DFT results

1. CuCl, (110) film, about 9 Å thick, with F for the outermost Cl: HSE calculated direct gap Eg,dir 2.764 eV
2. Ta2O5 (Cmmm), (010) surface, 13.1 Å film: PBE+rVV10L calculated direct gap Eg,dir 1.944 eV [experiment: bulk Ta2O5 (Amm2): band gap 4.0 eV (powder, diffuse reflectance)]
3. HfO2 (Pbca), (001) surface, 10.1 Å film: PBE0@PBE calculated direct gap Eg,dir 6.247 eV [experiment: bulk HfO2 (phase not stated): smallest direct gap 5.9 eV]
4. corundum-type In2O3 (R-3c), (0001) surface, 12.1 Å film: HSE06@PBE calculated direct gap Eg,dir 2.678 eV [experiment: bulk In2O3 (cubic bixbyite, Ia-3): band gap 2.9 eV]
5. Mo1 Se1 Te1 (P63mc): PBE0@PBE calculated direct gap Eg,dir 2.440 eV
6. Nb1 O4 Y1(001) surface (P2/c), 5.3 Å film: PBE0@PBE calculated direct gap Eg,dir 6.813 eV [experiment: Nb1 O4 Y1 (C2/c): optical gap 4.4 eV (at an unstated temperature, from Tauc plots of transmittance, on a single crystal)]
7. 2H-WTe2, 2D sheet, 1 layer: rVV10 calculated direct gap Eg,dir 1.008 eV
8. Hg1 Te1, (110)-oriented film, about 12 Å thick, with S for the outermost Te: HSE06@PBE calculated direct gap Eg,dir 0.482 eV